Simulation summary

formula & symmetry & case & measured & theory & remark & result \\
\hline
spinel CdGa2O4 & Fd-3m & at 4 GPa & - & HSE & - & B$_0$ 196 GPa \\
BiZnAu & Cmcm & - & - & r2SCAN+rVV10 & - & N(E) within ~0.2 eV of E$_F$ 0.293 states/eV per atom \\
MoTi$_2$ZrN$_4$ & R3m & (0001)-plane biaxial strain: -1.5% & - & GGA-PBEsol & doubtful: the average over energy may be far from the value at the Fermi level itself, and can even change the other way & N(E) within ~0.2 eV of E$_F$ 0.437 states/eV per atom \\
InGeP & Cm & - & - & GGA-PBEsol & - & mean atomic volume 20.2 A^3/atom \\
NiAuBaF$_6$ & C2 & - & - & MACE-MPA-0 (machine-learned potential) & - & mean atomic volume 18.0 A^3/atom \\
CaEu2Al6Ge6 & P-31m & - & - & GGA-PBEsol & - & net spin moment 0.91 μB/atom \\
W3VCrN5 & R3m & at 4.5 GPa & - & GGA-PBEsol & not the ground state & mean atomic volume 9.3 A^3/atom \\
CSe$_2$ (carbon diselenide) & P4$_2$/mnm & - & - & M06-SX & - & calculated band gap 3.32 eV \\
Fe6Co2Pt3Ni & Amm2 & - & - & WC & - & net spin moment 1.76 μB/atom \\
PdCa$_4$Se$_6$ & R$\bar{3}$c & - & - & mBJ & - & electron band mass 0.19 m_e \\
NiGeOS & P4/nmm & - & - & PBEsol+SOC & - & N(E) within ~0.2 eV of E$_F$ 0.471 states/eV per atom \\
PbCdSeTe & P4/nmm & P = 4 GPa & - & r2SCAN+D3(BJ) & doubtful: the gap is so narrow that the bands may be crossed or inverted & calculated band gap 0.06 eV \\
USbTe & P4/nmm & - & ordered moment 1.93 μB (tetragonal P4/nmm, single crystal, for U, magnetization) & HSE & - & N(E) within ~0.2 eV of E$_F$ 0.297 states/eV per atom; spin polarisation of the electronic states near the Fermi level 55.58 %; max. atomic spin moment m$_s$ 2.702 μB \\
SnIn$_6$Sr$_2$ & P$\bar{3}$m1 & - & - & r²SCAN & - & B$_0$ 41 GPa \\
Al$_2$Sr$_6$O & Fm$\bar{3}$m & same cell size and shape as Sr$_6$In$_2$O & - & TM & - & N(E) within ~0.2 eV of E$_F$ 1.232 states/eV per atom \\
Sr4Hg3Ga & Pmm2 & - & - & r2SCAN+SOC & - & mean atomic volume 32.2 A^3/atom \\